DFT results

Cu3Au-type ScPt3
functional: revTPSS
net magnetization: 0.00 μB/atom

CsHfReN4 (space group No. 173)
functional: r²SCAN+rVV10
calculated electronic band gap: 2.11 eV

Co2Cr3O12 (space group Pbcn)
functional: r2SCAN
D_calc: 3.53 g/cm3
energy above the lowest-energy combination of other phases: 8 meV/atom
E_coh: 4.75 eV atom⁻¹

(101)-oriented CsCaYTe3 surface (space group No. 11)
functional: r²SCAN+rVV10
ionization potential (semilocal DFT): 4.49 eV
CBM depth below vacuum (semi-local functional): 2.89 eV

ZrTiAl6 (space group No. 123)
functional: r2SCAN
net magnetization: 0.00 μB/atom

MnFe4CoSb4 (space group No. 82)
functional: r2SCAN
D_calc: 7.28 g/cm3
energy above the lowest-energy combination of other phases: 209 meV/atom
E_coh: 3.57 eV atom⁻¹
DOS at the Fermi level: 0.53 per eV per atom

W9TeO30 (space group P21)
functional: HSE06
calculated band gap with SOC: 2.69 eV
D_calc: 6.91 g/cm3
energy above the lowest-energy combination of other phases: 14 meV/atom

LiInHfZrS6 (space group C2/c), (010) surface
functional: r²SCAN+rVV10
surface energy per unit area: 0.62 J/m²

ScCoPt5Sn (space group No. 123)
functional: r2SCAN
D_calc: 15.96 g/cm3
E_coh: 5.76 eV atom⁻¹
DOS at the Fermi level: 0.36 per eV per atom

CdSnSbP (space group Cc), Ag on Cd's site
functional: a hydrogen-like model (on r²SCAN+rVV10's band mass)
remark: a hydrogen-like estimate
ionization energy of the deepest defect level, measured from the nearer band edge: 0.02 eV
Ag acceptor level above the valence band maximum: 0.02 eV

Ti2S3 (space group P63/mmc), (0001) surface
functional: r2SCAN
WF: 5.56 eV

MgCdSiS4 (space group No. 82)
functional: G0W0@r²SCAN
minimum over k of E_c(k) − E_v(k) in r2SCAN-based G0W0: 5.00 eV
ΔE_g (direct minus fundamental, G0W0 from r²SCAN): 0.37 eV

CeZr2N4 (space group Pnma)
functional: r2SCAN
calculated electronic band gap: 0.60 eV

hexagonal CaAl2O4
functional: r²SCAN+U ΔSCF, scaled to measurement
est. first 4f-to-5d transition energy of Ce(III) in absorption: 3.69 eV

Ba5Bi2Te2 (space group No. 166)
functional: r²SCAN+rVV10
volume per atom: 45.6 Å3/atom

Sr2PtAuC8 (space group No. 187)
functional: r2SCAN
D_calc: 6.01 g/cm3
energy above the lowest-energy combination of other phases: 33 meV/atom
E_coh: 6.39 eV atom⁻¹
DOS at the Fermi level: 0.26 per eV per atom

Bi2Se3 (space group No. 186)
functional: r²SCAN+rVV10
volume per atom: 29.3 Å3/atom
measured: Bi2Se3 (R-3m): volume = 28.38 Å³/atom (diffraction)

Fe23B6 (space group Cmmm), (010) surface
functional: RPBE
RPBE molecular adsorption energy of N2: -0.44 eV

Ca3Pd4Sn13 (space group No. 223)
functional: r2SCAN
volume per atom: 23.9 Å3/atom

Cs4MgAl6F24 (space group No. 166)
functional: r²SCAN+rVV10
modulus of rigidity: 17 GPa
E: 46 GPa

Sc5Hf2B13 (space group Pm)
functional: r2SCAN
net magnetization: 0.00 μB/atom

In4GeS3 (space group I4/mmm), neutral S vacancy
functional: r2SCAN
net moment change per monovacancy (ΔM_vac): 0.00 Bohr magnetons

SrRu2Al2B (space group No. 123)
functional: r2SCAN
modulus of rigidity: 85 GPa
E: 204 GPa

CoSc4AlNb6O24 (space group No. 2)
functional: r2SCAN
net magnetization: 0.00 μB/atom

ScRu2Sb (space group No. 225)
functional: HSE06
calculated E_g^dir: 0.25 eV
calculated band gap with SOC: 0.14 eV

BaMg3ZnTe5 (space group P213)
functional: r²SCAN+rVV10
volume per atom: 33.7 Å3/atom

Mg3SiO (space group No. 15)
functional: evGW0 from r²SCAN
minimum direct band gap (evGW0): 1.57 eV

MnIn11W12O48 (space group No. 65)
functional: r²SCAN+U
modulus of rigidity: 88 GPa
E: 231 GPa

(100)-oriented HoNi4In surface (space group No. 216)
functional: r2SCAN
remark: on (100), with the saddle 0.30 eV below the gas
NH3 dissociation barrier starting from the gas-phase molecule at the r2SCAN level: 0.00 eV

(001)-oriented SnMoO2 surface (space group No. 12)
functional: RPBE
RPBE adsorption energy of O: 0.44 eV
RPBE adsorption energy of CO: -0.01 eV
DFT-RPBE adsorption energy of atomic oxygen minus that of CO: 0.46 eV

Ba2ZrNbO6 (space group No. 146)
functional: r2SCAN
modulus of rigidity: 45 GPa
E: 121 GPa

SrLaCuTiO6 (space group No. 51)
functional: r²SCAN+U
net magnetization: 0.00 μB/atom